InAl31Ge16Te16 (P2)
functional: HSEsol
computed band gap in the presence of spin-orbit coupling: 1.38 eV
mass per unit volume: 4.09 g/cm³
energy relative to competing phases: 2 meV atom⁻¹

GaGeO₃ (P-31m)
functional: DFT-HSE06
computed electronic band gap: 3.93 eV

ordered inverse spinel Zn₂SnO₄ (P4₁22), ion: H, by: interstitial, directions: 1
functional: r2SCAN (on a learned potential's structures, which DFT didn't relax again where its forces were small, with any size correction from that potential's own relaxations)
hydrogen interstitial migration energy along the most favorable pathway: 0.301 eV

Ba-Ag-Sn compound Ba₂Ag₅Sn₃ (Ibam), (021) facet
functional: r2SCAN+rVV10
specific surface energy: 0.84 J m-2

TaNb2B4 (Immm), (114) surface
functional: DFT-r2SCAN
specific surface energy: 2.97 J m-2

Mg₇GeSb₈F₄₀ (P1)
functional: DFT-r2SCAN
formation energy from the elements: -2.92 eV/atom

zirconium vanadium selenide (ZrV₂Se₄) (Cm)
functional: DFT-r2SCAN
net spin moment: 0.00 μ_B/atom

Y-Pd-Ag compound Y₃Pd₂Ag₃ (Cmcm)
functional: r2SCAN+rVV10
formation energy from the elements: -0.54 eV/atom

lanthanum zinc nitride (La₃ZnN) (Pm-3m)
functional: DFT-r2SCAN
average volume per atom: 26.2 Å³ per atom

Hg4ZnS5 (R3m)
functional: r2SCAN+rVV10
average volume per atom: 24.3 Å³ per atom

Rb₂TeO₃ (P-3)
functional: DFT-HSE06
average volume per atom: 23.5 Å³ per atom
lab value: Rb2TeO3 (C2/m): volume 22.73 Å³/atom (diffraction)

Rb-Au-Bi compound RbAuBi₂ (P2/m)
functional: r2SCAN+rVV10
shear modulus G: 9 GPa
E: 23 GPa

potassium neodymium bromide (K₂NdBr₅) (Pnma)
functional: r2SCAN+rVV10
mass per unit volume: 4.13 g/cm³
energy relative to competing phases: -48 meV atom⁻¹

SiO₂ (Ibam), gallium at the silicon position (GaSi)
functional: the study of a defect (r2SCAN, against HSE06's band edges, with one trapped carrier's self-interaction removed)
ΔHf of the defect at EF = E_VBM + Eg/2 in its most favorable growth limit: 0.87 eV

praseodymium uranium nitride (Pr₄UN₅) (I4/m)
functional: r2SCAN+rVV10
formation energy from the elements: -1.64 eV/atom

HgWO4 (C2/c)
functional: r2SCAN+rVV10
self-trapped hole level depth: 0.79 eV
self-trapping energy of the hole polaron: 0.06 eV
STH level depth on oxygen: 0.00 eV

Cu-Ga compound Cu₃Ga (Pmmn)
functional: DFT-r2SCAN
mass per unit volume: 8.91 g/cm³
energy relative to competing phases: -3 meV atom⁻¹
cohesive energy of the solid: 3.73 eV/atom
total density of states (TDOS) at EF: 0.30 per eV per atom

calcium aluminum tin oxide (Ca₂Al₂Sn₂O₉) (Pbcn)
functional: DFT-r2SCAN
shear modulus G: 67 GPa
E: 173 GPa

Sr₃Fe₃TaSi₂O₁₄ (P321)
functional: PBE0
remark: the magnetic order is undecided
site magnetic moment (max.): 3.85 μ_B
saturation magnetisation μ_0M_s: 0.19 T
ferromagnetic stabilization energy relative to the lowest competing magnetic order: -18 meV per magnetic atom

Pt3Ag2 (R-3m)
functional: DFT-r2SCAN
shear modulus G: 57 GPa
E: 155 GPa

Na₂GeS₃ (P2₁/c)
functional: DFT-r2SCAN
mass per unit volume: 2.53 g/cm³
energy relative to competing phases: -10 meV atom⁻¹
cohesive energy of the solid: 3.48 eV/atom
lab value: density 2.6 g/cm³ (monoclinic, calculated from lattice parameters, X-ray)

Ac-Rh compound Ac₇Rh₅ (Cmcm)
functional: DFT-r2SCAN
average volume per atom: 30.3 Å³ per atom

γ-brass Au₅Cd₈ (100) surface
functional: DFT-r2SCAN
WF: 4.29 eV

Ag2HgGeTe3S (Cm), interstitial Ni
functional: the study of a defect (r2SCAN+rVV10, against HSE06's band edges)
ΔHf of the defect at EF = E_VBM + Eg/2 in its most favorable growth limit: 1.63 eV
ΔEf of the interstitial (EF at mid-gap, μ of the pure element): 0.98 eV

hafnium zirconium nitride (Hf₂Zr₂N₃) (C2/m), (101) facet
functional: DFT-r2SCAN
WF: 2.92 eV

calcium bismuth oxide (Ca₆BiO₈) (Fm-3m)
functional: DFT-r2SCAN
remark: the magnetic order is undecided
site magnetic moment (max.): 0.05 μ_B
saturation magnetisation μ_0M_s: 0.02 T
abs((N_↑ − N_↓)/(N_↑ + N_↓)) at EF: 32 %

Zr3Fe4Si4 (Immm), (012) surface
functional: r2SCAN+rVV10
specific surface energy: 2.42 J m-2

cubic double perovskite Ba₂CaMoO₆ (100) surface
functional: r2SCAN+rVV10
remark: edges about 0.4 eV deeper on a face of like energy
CBM depth below vacuum (semi-local functional): 2.73 eV
semilocal ionization energy: 5.23 eV

niobium telluride (Nb₂Te) (C2/m)
functional: r2SCAN+rVV10
mass per unit volume: 8.32 g/cm³
energy relative to competing phases: 5 meV atom⁻¹
cohesive energy of the solid: 5.69 eV/atom
total density of states (TDOS) at EF: 0.49 per eV per atom

scandium sulfide (Sc₆S₅) (C2/m), (131) facet
functional: r2SCAN+rVV10
specific surface energy: 0.88 J m-2

ordered ZnTe₀.₅S₀.₅ (I-42d)
functional: DFT-HSE06
computed electronic band gap: 2.58 eV
lab value: ZnTe0.5S0.5 (alloy): band gap 2.36 eV

Nd-Ir-Pb compound Nd₅Ir₂Pb (I4/mcm)
functional: DFT-r2SCAN
mass per unit volume: 9.66 g/cm³
energy relative to competing phases: 16 meV atom⁻¹
total density of states (TDOS) at EF: 0.88 per eV per atom